Computed values

We ran r2SCAN + spin-orbit coupling on InPSe3S (#1) and found that its Seebeck coefficient S of the undoped material in its most conductive direction at 900 K is -285 μV/K, its intrinsic Seebeck coefficient along the second most conductive axis at 900 K is -121 μV/K and its 900 K undoped thermopower along the axis of third-highest σ is -486 μV/K.
When LaLuO3 (R-3) (at 300 K) is calculated with r²SCAN, the median mean free path (MFP) of heat-conducting phonons is 64 nm, the median phonon group velocity (heat-carrying modes) is 2.4 km s⁻¹ and the κ-weighted median phonon relaxation time is 21 ps.
When Ag2CdGeS4 (#121) (at 300 K) is calculated with r²SCAN, the frequency at 50% cumulative lattice thermal conductivity is 29 cm⁻¹ and the frequency at 90% cumulative lattice thermal conductivity is 131 cm⁻¹.
We ran r²SCAN on CdSiN2 (I-42d) and found that its stiffness coefficient c11 is 310 GPa, its stiffness coefficient c12 is 127 GPa, its stiffness coefficient c13 is 160 GPa, its stiffness coefficient c33 is 233 GPa, its stiffness coefficient c44 is 140 GPa and its stiffness coefficient c66 is 110 GPa.
When n-type carriers in pyrite-type magnesium difluoride is calculated with r2SCAN + spin-orbit coupling, the maximum S²σ/τ at 300 K is 3.0 ×10¹⁰ W/(m K² s), the maximum S²σ/τ at 600 K is 8.4 ×10¹⁰ W/(m K² s) and the maximum S²σ/τ at 900 K is 15 ×10¹⁰ W/(m K² s).
We ran r2SCAN+U on LiCrCl4 (#74) (at 300 K) and found that its lattice thermal conductivity is 2.6 W/m-K, its κ_L (isotopically pure) is 2.6 W/m-K, its phonon thermal conductivity for a grain size of 100 nm is 2.1 W/m-K, its thermal diffusivity of the lattice is 1.5 mm²/s, its volumetric heat capacity at constant volume is 1.74 MJ/(m³ K) and its anharmonic phonon line width in % of frequency (heat-capacity-weighted average) is 4.4.
We ran r2SCAN+rVV10 on chalcopyrite lithium gallium ditelluride and found that its phonon free energy F_ph(50 K) is 30 meV/atom, its phonon free energy F_ph(100 K) is 24 meV/atom, its phonon free energy F_ph(200 K) is 1 meV/atom, its phonon free energy F_ph(298 K) is -33 meV/atom, its phonon free energy F_ph(600 K) is -179 meV/atom and its phonon free energy F_ph(1000 K) is -432 meV/atom.
When Ni2PdO4 (#65) (at 600 K) is calculated with r2SCAN+U, the cubic anharmonic force as a percentage of the harmonic force at classical thermal displacements is 20, the percentage contribution of four-phonon processes to the scattering of heat-carrying phonons is 12 and the coherences' conductivity κ_C as a percentage of total lattice thermal conductivity is 4.
When Zn3ScAlO6 (#160) is calculated with r²SCAN (remark: without LO-TO splitting), the maximum zone-center phonon frequency (no LO-TO splitting) is 710 cm⁻¹.
When AgPtF6 (#15) is calculated with r²SCAN (remark: has imaginary modes), the most negative phonon frequency is -28 cm⁻¹.
We ran r²SCAN on Ba2Nb2O7 (#36) (at 300 K) and found that its frequency below which phonons contribute 50% of κ_L in 100 nm grains is 96 cm⁻¹ and its frequency below which phonons contribute 90% of κ_L in 100 nm grains is 347 cm⁻¹.
We ran HSE06 + spin-orbit coupling on BaAg2Se2 (#164) and found that its a-axis electrical conductivity per relaxation time σ/τ of the undoped material at 900 K is 0.00036 ×10¹⁸ per Ω m s and its intrinsic c-axis conductivity normalised by the relaxation time τ at 900 K is 0.00033 ×10¹⁸ per Ω m s.
When electrons in ZnSe2O5 (Pbcn) is calculated with r2SCAN + spin-orbit coupling, the Seebeck coefficient at 300 K and a carrier concentration of 1e+18 cm⁻³ is -562 μV/K, the Seebeck coefficient at 300 K and a carrier concentration of 1e+19 cm⁻³ is -364 μV/K, the Seebeck coefficient at 300 K and a carrier concentration of 1e+20 cm⁻³ is -176 μV/K and the Seebeck coefficient at 300 K and a carrier concentration of 1e+21 cm⁻³ is -37 μV/K.
We ran r²SCAN on Mg2GaPN4 (Pmn21) (at 300 K) and found that its lattice thermal conductivity is 43 W/m-K, its κ_L (isotopically pure) is 45 W/m-K, its phonon thermal conductivity for a grain size of 100 nm is 16 W/m-K, its thermal diffusivity of the lattice is 18 mm²/s, its volumetric heat capacity at constant volume is 2.43 MJ/(m³ K) and its anharmonic phonon line width in % of frequency (heat-capacity-weighted average) is 0.56.
We ran r²SCAN on Mg2RuH4 (#63) and found that its root-mean-square displacement of magnesium atoms along a at 298 K is 0.096 Å, its u_rms(Mg) along b at 298 K is 0.088 Å, its r.m.s. amplitude of thermal vibration of Mg along the c-axis at T = 298 K is 0.092 Å, its root-mean-square displacement of ruthenium atoms along a at 298 K is 0.069 Å, its u_rms(Ru) along b at 298 K is 0.065 Å and its r.m.s. amplitude of thermal vibration of Ru along the c-axis at T = 298 K is 0.066 Å.
We ran r2SCAN + spin-orbit coupling on n-type carriers in Sr3SbBO3 (#194) and found that its Seebeck coefficient at 300 K and a carrier concentration of 1e+18 cm⁻³ is -583 μV/K, its Seebeck coefficient at 300 K and a carrier concentration of 1e+19 cm⁻³ is -386 μV/K, its Seebeck coefficient at 300 K and a carrier concentration of 1e+20 cm⁻³ is -197 μV/K and its Seebeck coefficient at 300 K and a carrier concentration of 1e+21 cm⁻³ is -68 μV/K.
When Ba2ZnHfS5 (Cmc21) (at 600 K) is calculated with r2SCAN+rVV10, the median group velocity of heat-carrying phonons along the direction of highest thermal conductivity is 1.6 km s⁻¹ and the median lifetime of heat-carrying phonons along the direction of highest thermal conductivity is 4.2 ps.
We ran r²SCAN on GaSnAsO6 (P-31c) and found that its isochoric specific heat capacity (298 K) is 0.438 J g⁻¹ K⁻¹.
When p-type carriers in germanium ditelluride (#122) is calculated with HSE06 + spin-orbit coupling, the maximum power factor divided by relaxation time at 300 K with a Seebeck coefficient magnitude of at least 100 μV/K is 3.0 ×10¹⁰ W/(m K² s) and the maximum power factor divided by relaxation time at 600 K with a Seebeck coefficient magnitude of at least 100 μV/K is 19 ×10¹⁰ W/(m K² s).
We ran r²SCAN on BiMnS2Cl (Pnma) (at 300 K) and found that its κ_L along a in a single 100 nm grain is 0.93 W/m-K, its κ_L along b in a single 100 nm grain is 1.7 W/m-K and its grain-interior phonon thermal conductivity parallel to c at 100 nm grain size is 0.64 W/m-K.
When Ca2MnWO6 (P21/c) (at 300 K) is calculated with r2SCAN+U, the lattice thermal conductivity κ_L in the a direction is 3.8 W/m-K, the lattice thermal conductivity along the b axis is 3.5 W/m-K and the lattice thermal conductivity along the c axis is 3.7 W/m-K.
When antimonselite (diantimony triselenide) is calculated with r2SCAN+rVV10, the phonon free energy F_ph(50 K) is 20 meV/atom, the phonon free energy F_ph(100 K) is 13 meV/atom, the phonon free energy F_ph(200 K) is -15 meV/atom, the phonon free energy F_ph(298 K) is -54 meV/atom, the phonon free energy F_ph(600 K) is -220 meV/atom and the phonon free energy F_ph(1000 K) is -499 meV/atom.
When beryllium phosphinate (#92) is calculated with r2SCAN+rVV10, the atomic volume is 10.8 Å³ per atom. Experiment gives it a volume of 11.45 Å³/atom (293 K, diffraction).
When BaSrMg2F8 (I-4) is calculated with r²SCAN (remark: signs depend on the cell's orientation), the electronic part of the linear electro-optic coefficient r51 is 0.02 pm/V, the electronic part of the linear electro-optic coefficient r13 is 0.02 pm/V, the electronic part of the linear electro-optic coefficient r41 is 0.01 pm/V and the electronic part of the linear electro-optic coefficient r63 is 0.01 pm/V.
We ran r2SCAN+rVV10 on Zn3MnTe4 (P-43m) (at 300 K) and found that its frequency at 50% cumulative lattice thermal conductivity is 30 cm⁻¹ and its frequency at 90% cumulative lattice thermal conductivity is 70 cm⁻¹.
We ran r2SCAN + spin-orbit coupling on holes in Cs2TiCl6 (Fm-3m) and found that its maximum S²σ/τ at 300 K is 26 ×10¹⁰ W/(m K² s), its maximum S²σ/τ at 600 K is 38 ×10¹⁰ W/(m K² s) and its maximum S²σ/τ at 900 K is 42 ×10¹⁰ W/(m K² s).
When n-type carriers in lanthanum dimolybdate (#1) is calculated with r2SCAN + spin-orbit coupling (remark: The electrons are so heavy that they may hop rather than move in bands, which the calculation assumes), the Seebeck coefficient at 300 K and a carrier concentration of 1e+18 cm⁻³ is -721 μV/K, the Seebeck coefficient at 300 K and a carrier concentration of 1e+19 cm⁻³ is -522 μV/K, the Seebeck coefficient at 300 K and a carrier concentration of 1e+20 cm⁻³ is -323 μV/K and the Seebeck coefficient at 300 K and a carrier concentration of 1e+21 cm⁻³ is -117 μV/K.
We ran r²SCAN on CuCo4InSe8 (#216) (remark: signs depend on the cell's orientation) and found that its piezoelectric coefficient d14 is 3.9 pC/N.
We ran r2SCAN + spin-orbit coupling on p-type carriers in disodium trithiocarbonate (#15) and found that its Seebeck coefficient at 300 K and a carrier concentration of 1e+18 cm⁻³ is 659 μV/K, its Seebeck coefficient at 300 K and a carrier concentration of 1e+19 cm⁻³ is 461 μV/K, its Seebeck coefficient at 300 K and a carrier concentration of 1e+20 cm⁻³ is 263 μV/K and its Seebeck coefficient at 300 K and a carrier concentration of 1e+21 cm⁻³ is 74 μV/K.
We ran r²SCAN on TaMnFeSn (#216) (at 600 K) and found that its frequency at 50% cumulative lattice thermal conductivity is 72 cm⁻¹ and its frequency at 90% cumulative lattice thermal conductivity is 128 cm⁻¹.
When Na3Sn2ClF6 (#167) is calculated with r²SCAN, the position of the strongest infrared absorption band is 406 cm⁻¹, the intensity of the strongest IR band is 823 km/mol, the total infrared intensity is 2625 km/mol and the maximum polar LO phonon wavenumber is 509 cm⁻¹.
We ran r²SCAN on lithium magnesium alanate (#14) and found that its one-dimensional rms displacement of Li atoms at 0 K is 0.105 Å, its one-dimensional rms displacement of Mg atoms at 0 K is 0.067 Å, its one-dimensional rms displacement of Al atoms at 0 K is 0.069 Å and its one-dimensional rms displacement of H atoms at 0 K is 0.164 Å.